According to SevenNet-l3i5 (machine-learned potential), ZrTa8AlC6 [P-6m2, No. 187] (biaxial ε∥ = +0.8%, (0001) plane) has a mean atomic volume of 13.5 Å3/atom.
According to DFT (PBE), Dy4Fe3C5 [C2/m, No. 12] has a mean atomic volume of 15.0 Å3/atom.
At the MACE-MPA-0 (machine-learned potential) level, LuInO2Se [P2/m, No. 10] (under 10 GPa pressure) shows a mean atomic volume of 16.8 Å3/atom.
At the MACE-MPA-0 (machine-learned potential) level, SrSnS2 [Pmm2, No. 25] shows a mean atomic volume of 27.0 Å3/atom.
At the MACE-MPA-0 (machine-learned potential) level, CoPtSi4 [P4/mmm, No. 123] shows a mean atomic volume of 14.6 Å3/atom.
According to DFT (PBE), Ca2CrO4 [I4/mmm, No. 139] (biaxial ε∥ = +1.5%, (001) plane) has a mean atomic volume of 12.1 Å3/atom.
At the DFT (PBE) level, PbHfO3 [Amm2, No. 38] shows a mean atomic volume of 14.6 Å3/atom. Measurements on PbHfO3 (Pbam) find a volume of 13.97 Å³/atom (diffraction).
At the GFN1-xTB (tight binding) level, InAuAl2P4 [Pmm2, No. 25] (uniaxially strained by -2.4% along [010]) shows a mean atomic volume of 22.4 Å3/atom.
According to RPBE, B1 AgCl (biaxial ε∥ = -1.5%, (110) plane) has a mean atomic volume of 23.8 Å3/atom. In experiments on unstrained AgCl (Fm-3m), the volume is 21.33 Å³/atom (diffraction).
According to MACE-MPA-0 (machine-learned potential), NiGeC [F-43m, No. 216] has a mean atomic volume of 11.6 Å3/atom.
At the DFT (PBE) level, Hf3Ti4N7 [R-3m, No. 166] (under 8 GPa pressure) shows a mean atomic volume of 10.2 Å3/atom.
According to r2SCAN meta-GGA, PtAl4 [Ccce] has a mean atomic volume of 17.5 Å3/atom.
According to AM05, Be2Zn2STe3 [Cm, No. 8] (biaxial ε∥ = +3%, (001) plane) has a mean atomic volume of 23.9 Å3/atom.
At the DFT-LDA level, stannite Cu2FeSnS4 shows a mean atomic volume of 18.7 Å3/atom. In experiments on it, the volume is 19.91 Å³/atom (diffraction).
According to DFT (PBEsol), SrCd3F8 [Pm-3m, No. 221] has a mean atomic volume of 13.8 Å3/atom.
According to vdW-DF-cx, Zr10AlSi6Sn [P-31m, No. 162] has a mean atomic volume of 18.7 Å3/atom.
According to PBE+D3, Ge2N2O [Imm2, No. 44] (uniaxially strained by +1.5% along [010]) has a mean atomic volume of 14.1 Å3/atom. Experiment gives unstrained Ge2N2O (Cmc21) a volume of 13.68 Å³/atom (diffraction).
According to r2SCAN meta-GGA, NaBiS2 [R-3m] has a mean atomic volume of 23.8 Å3/atom.
According to DFT (PBEsol), InSb (uniaxially strained by +2.4% along [111]) has a mean atomic volume of 35.1 Å3/atom. Measurements on unstrained InSb (F-43m) find a volume of 33.98 Å³/atom (diffraction).
According to DFT (PBEsol), ScBN2 [Cm, No. 8] (biaxial ε∥ = +0.8%, (100) plane) has a mean atomic volume of 9.5 Å3/atom.
At the PET-OMat-S (machine-learned potential) level, Ge5C7 [Cm, No. 8] (under 2 GPa pressure) shows a mean atomic volume of 12.5 Å3/atom.
At the PET-OMat-S (machine-learned potential) level, CuNb [Pm-3m, No. 221] shows a mean atomic volume of 15.3 Å3/atom.
At the DFT (PBEsol) level, Sc2InAlN4 [P3m1, No. 156] shows a mean atomic volume of 13.5 Å3/atom.
According to DFT (PBEsol), Mg3Zn2O5 [R-3m, No. 166] (uniaxially strained by -1.5% along [0001]) has a mean atomic volume of 9.4 Å3/atom.
According to rigid-ion Morse (force field), MgZnO2 [R3m, No. 160] (biaxial ε∥ = +1.2%, (0001) plane) has a mean atomic volume of 12.0 Å3/atom.
According to DFT (PBE), Rh2S3 [R-3c] (at 3 GPa) has a mean atomic volume of 16.2 Å3/atom. Measurements on Rh2S3 (Pbcn) at ambient pressure find a volume of 15.54 Å³/atom (diffraction).
At the DFT (PBEsol) level, In6P2As3Sb [P3m1, No. 156] (biaxial ε∥ = +1%, (0001) plane) shows a mean atomic volume of 22.9 Å3/atom.
At the DFT (PBEsol) level, Pb11Bi [Pmm2] (-0.8% uniaxial strain along [001]) shows a mean atomic volume of 29.7 Å3/atom.
According to MACE-MPA-0 (machine-learned potential), ScAlO3 [C2/m] has a mean atomic volume of 10.6 Å3/atom. Experimentally, ScAlO3 (Pnma) has a volume of 9.30 Å³/atom (diffraction).
At the rigid-ion Morse (force field) level, BaSrO2 [P4/mmm, No. 123] (under 6 GPa pressure) shows a mean atomic volume of 17.6 Å3/atom.
According to DFT (PBE), B2 NiAl [Pm-3m, No. 221] (uniaxially strained by +3.6% along [001]) has a mean atomic volume of 12.2 Å3/atom. When unstrained NiAl (Pm-3m) is measured, the volume is 11.96 Å³/atom (diffraction).
According to r2SCAN meta-GGA, YSc2N3 [Immm, No. 71] (uniaxially strained by +1% along [100]) has a mean atomic volume of 12.6 Å3/atom.